Compound	Symmetry	System	Functional	Remark	Calculated energy band gap [eV]	measured
monoclinic MgCu2GeTe3Se	Cm, No. 8	-	HSE06	-	1.01	-
tetragonal TbAgTe2	P-421m, No. 113	under 1.5 GPa	HSE06	-	1.55	-
rhombohedral ZrSe2	R-3m, No. 166	-	rev-vdW-DF2	doubtful: the gap is so narrow that the bands may be crossed or inverted	0.14	ZrSe2 (phase not stated): band gap 1.2 eV (single crystal, 298 K, indirect, E perpendicular to c, optical transmission)
tetragonal SrTiO3	-	+1% [100] uniaxial strain	optB88-vdW	-	1.88	unstrained SrTiO3 (perovskite, I4/mcm): band gap 3.26 eV (single crystal, 3 K, optical absorption)
monoclinic Cu2ZrTe3	C2/m, No. 12	under 8 GPa	r²SCAN-L	-	0.00	-
orthorhombic NiAg3	Pmmm, No. 47	-	HSE06	-	0.00	-
monoclinic YCuSnSe2S	Cc, No. 9	-	HSE06	-	1.70	-
MgGaAlSeS2Te	P1	-	r²SCAN	-	2.56	-
tetragonal ordered CdS0.5Se0.5	I41/amd, No. 141	under 2 GPa	HSE06	-	0.65	-
orthorhombic ordered Sn0.125Ge0.25Si0.625	Pmm2, No. 25	-3.6% (100) biaxial strain, out-of-plane dimension fixed	HSE06	-	0.30	-
rhombohedral RbBa2TlI6	R3, No. 146	-	r²SCAN+D4	-	4.33	-
orthorhombic BaSr5Si2O10	Fmm2, No. 42	-3.6% (001) biaxial strain	HSE06	-	5.28	-
tetragonal RuIn3	P42/mnm, No. 136	-	optB88-vdW	-	0.20	-
half-Heusler TiCoSb	F-43m, No. 216	+1.5% (001) biaxial strain, out-of-plane dimension fixed	GW (G0W0@PBE)	-	1.37	-
monoclinic BaSrSn2Se4	P2/m, No. 10	-	DD-r²SCANH	-	1.83	-
Ba2BeN2	I4/mmm	-	HSE06	-	1.74	-
rutile-type ZrO2	-	-	HSE06	-	5.23	ZrO2 (phase not stated): band gap 5.8 eV (indirect)
tetragonal Ca2Ir2ZnSi	P4mm, No. 99	-	HSE06	-	0.00	-
tetragonal KAgC2	P42/mmc, No. 131	-	DSH	-	5.17	-
hexagonal RbSrCO3F	P-6m2, No. 187	-	HISS+SOC	-	6.88	-
monoclinic ordered Cd0.25Zn0.75Te	Pm, No. 6	with the lattice vectors of MgZn3Te4	HSE06	-	1.98	-
monoclinic KBiO2	C2/c, No. 15	-	PBEsol	-	1.69	-
orthorhombic KAlSeTe	I212121, No. 24	-	r²SCAN+D4	-	3.08	-
monoclinic Ba2CaNbSe6	C2/m, No. 12	-	LDA	-	0.00	-
tetragonal Al3Au2Zn	P4/mmm, No. 123	-	LDA (VWN)	-	0.00	-
trigonal Zr3S2Se4	P3m1, No. 156	-	GW (G0W0@r²SCAN)	-	1.17	-
ZrNbTiN3	P6322	-	r²SCAN	-	0.00	-
rhombohedral LiRuF6	R-3, No. 148	-	DD-PBE0	-	6.48	-
c-TiS2	-	-	HSE06	-	0.24	TiS2 (C6 (CdI2 type), P-3m1): optical gap 0.7 eV (298 K, near-stoichiometric, slightly Ti-rich)
orthorhombic Hf2CrN3	Immm, No. 71	-0.75% (001) biaxial strain	OFR2	-	0.00	-
monoclinic AlNbO4	P21/c, No. 14	-	PBEsol0	-	3.95	-
monoclinic SrAg2GeS2Se2	C2, No. 5	-	DD-RSH-CAM	-	1.50	-